{"formula": "monoclinic Cd1 Mg1 O3 Zn1", "sg": "#8", "case": "+3% [001] uniaxial strain", "xc": "MACE-MPA-0+D3(BJ) (machine-learned potential)", "mean atomic volume [Å³/atom]": 13.4}
{"formula": "cubic Pd2 Si1", "sg": "#225", "xc": "LAK", "mean atomic volume [Å³/atom]": 16.2, "observed": "Pd2 Si1 (P-62m): volume = 13.94 Å³/atom (diffraction)"}
{"formula": "orthorhombic Co1 F7 Rb1 Ti1", "sg": "#63", "xc": "r²SCAN", "net magnetization [μB per atom]": 0.30}
{"formula": "ScInAl2O6", "sg": "R3", "xc": "MACE-MPA-0 (machine-learned potential)", "lowest ω_opt(Γ) (< 0 if imaginary) [cm^-1]": 155.7}